First-principles data

- 1T-Se2Sn: PBE+D3(BJ) volume per atom 26 Å³/atom [expt.: volume = 25.74 Å³/atom (diffraction)]
- Br2Li4SrTe2 (P4/mmm, no. 123), at the lattice parameters of Li4SrSe2Br2: HSE06@PBE calculated bandgap 3.4 eV
- Ag4V3CoO8 (C2/m): PBE+U a 12.88 Å, b-axis lattice constant 6.175 Å, c-axis lattice parameter 5.366 Å, β (conventional cell) 105.0 degrees
- CoIrRuSi6 (I4mm, no. 107): PET-OMat-S (machine-learned potential) (remark: without LO-TO splitting) ω_max(Γ) 343 1/cm
- O3SrTi (P4mm, no. 99): PBEsol frequency of the lowest Γ-point optical mode (negative values denote imaginary frequencies) -29.49 1/cm, direction-averaged optical dielectric constant 6.271, direction-averaged n(0) 2.504 [expt.: O3SrTi (Pm-3m): electronic permittivity = 6.2 (square of refractive index), refractive index = 2.2907 (at 1400 nm)]
- HfO4Ti (I-4m2, no. 119), under biaxial strain of +2.4% in the (001) plane, other dimensions fixed: LDA ΔE vs. the undeformed cell 20.55 meV/atom, average in-plane normal stress (+ tensile, − compressive) 10.94 GPa
- thortveitite-type In2Ge2O7 (C2/m), -1.2% uniaxial strain along [001]: PBE+D3 calculated bandgap 2.0 eV [expt.: unstrained In2Ge2O7 (C2/m): band gap = 4.43 eV]
- GeO8SiW2 (Cmm2, no. 35): PBE density of states N(E) averaged over approximately EF ± 0.4 eV 0.315 states/eV per atom
- HfS4Zr, 2D form: HSE06@PBE calculated direct gap Eg,dir 2.092 eV
- GeSn3C4 (R3m): PET-MAD-S 1.6 (machine-learned potential) volume per atom 16 Å³/atom
- Ba2O6SnZr (P4/mmm, no. 123): PBE density 6.460 g/cm^3, average nearest-neighbor distance 2.275 Å, a 5.939 Å, c-axis lattice parameter 4.231 Å, mean distance between the tin site and the 6 closest atoms 2.101 Å
- WNbGe2Si2 (Amm2): PBE density 8.785 g/cm^3, average nearest-neighbor distance 2.684 Å, a 9.384 Å, b-axis lattice constant 4.692 Å, c-axis lattice parameter 8.212 Å, mean distance between the niobium site and the 10 closest atoms 2.716 Å
- HfO4Zr (Pmmn, no. 59): vdW-DF-cx calculated direct gap Eg,dir 4.152 eV
- AlAs2In3Sb2 (C2, no. 5): PET-OMAD-S (machine-learned potential) (remark: without LO-TO splitting) ω_max(Γ) 325 1/cm
- AlO4Sb (P3121, no. 152): HSE06@PBE calculated direct gap Eg,dir 4.700 eV
- HgSSeZn (P3m1, no. 156): PET-MAD-S 1.6 (machine-learned potential) elastic stiffness c44 17.01 GPa, VRH Poisson's ratio 0.342, polycrystalline longitudinal elastic wave velocity vl 3.618 km s⁻¹, transverse sound velocity vt of the polycrystalline aggregate 1.774 km s⁻¹, elastic Debye temperature θD 204.5 K
- MgO8Sb2Si (Amm2, no. 38): r2SCAN electron band mass 0.34 mₑ
- AlAuSSe (Pmn21, no. 31): PBE calculated bandgap 0.0 eV
- Ag4CGeS6 (Cm, no. 8): RPBE volume per atom 27 Å³/atom
- MnP-type PdSn, (100) biaxial strain, ε = +1%: PBEsol density of states N(E) averaged over approximately EF ± 0.2 eV 0.244 states/eV per atom, average in-plane normal stress (+ tensile, − compressive) 1.053 GPa
- Pb2SSe, 2D form, biaxial strain ε∥ = +0.5%: r2SCAN ionization energy 4.5 eV
- INa3S (R3m, no. 160): HSE06 calculated direct gap Eg,dir 3.474 eV
- Au2Pb (Fd-3m), +3.6% biaxial strain in the (110) plane: r2SCAN frequency of the lowest Γ-point optical mode (negative values denote imaginary frequencies) -26.60 1/cm
- CaCdS3Zn (P3m1, no. 156), (0001) biaxial strain, ε = +2%: PBE ΔE vs. the undeformed cell 4.632 meV/atom, average in-plane normal stress (+ tensile, − compressive) 1.543 GPa